Computed values

compound, symmetry, system, functional, remark, result, experiment
In3AgAu2YCa2, "Amm2, No. 38", "(010) surface, 20.3 Å thick layer", r²SCAN+SOC, -, work function φ 3.2 eV, -
WFe5Si4, "P4/mmm, No. 123", "(110) surface, 5.8 Å thick layer", r²SCAN, -, density of states within about 0.2 eV of the Fermi energy 0.635 states/eV per atom, -
Al5ZrSc2, "I4/mmm, No. 139", -, r²SCAN+D3(BJ)-ATM+SOC, -, density of states within about 0.2 eV of the Fermi energy 0.489 states/eV per atom, -
V11Cr, Cmmm, "(010) surface, 6.3 Å film", SOGGA, doubtful: it includes the strain energy of another functional's geometry, surface energy γ 2.9 J/m2, -
Ca2CuGa3Al4, C222, -, GAM, -, density of states within about 0.4 eV of the Fermi energy 0.321 states/eV per atom, -
Sn11Si, "C2, No. 5", -, MACE-MPA-0 (machine-learned potential), -, polycrystalline longitudinal elastic wave velocity v_l 2.675 km s⁻¹; shear sound speed (polycrystalline) 1.324 km s⁻¹; θ_D from elastic constants 141.6 K, -
Ga2PtRhCa, "P4/nmm, No. 129", "(100) surface, 4.2 Å thick layer", r²SCAN, -, surface energy γ 1.3 J/m2, -
lanthanum lutetium oxide (LaLuO3), "P3m1, No. 156", "(11-20) surface, 5.6 Å thick layer", HSE06, -, calculated band gap 3.6 eV, "LaLuO3 (Pnma): optical gap = 5.6 eV (at an unstated temperature, on a single crystal)"
NiPd6Cr2, "Fmmm, No. 69", "(010) surface, 11.1 Å thick layer", HSE06, not the ground state, magnetic moment per atom 0.9 Bohr magnetons per atom, -
TiMnTe4, P-3m1, "P substituting for Te (next to 3 Ti), 1 in 16", rVV10, -, density of states within about 0.4 eV of the Fermi energy 0.556 states/eV per atom; spin polarisation of the electronic states near the Fermi level -11.21 %; total spin moment per cell 11.08 Bohr magnetons; maximum site-projected spin moment 3.039 Bohr magnetons, -
IrNb8, "Fmmm, No. 69", "neutral Ir vacancy (V_Ir), supercell of 36 atoms", HSE06, -, density of states within about 0.4 eV of the Fermi energy 0.838 states/eV per atom, -
LaIrAl3, I4mm, "(100) surface, 6.4 Å film", r²SCAN, -, density of states within about 0.2 eV of the Fermi energy 0.663 states/eV per atom, -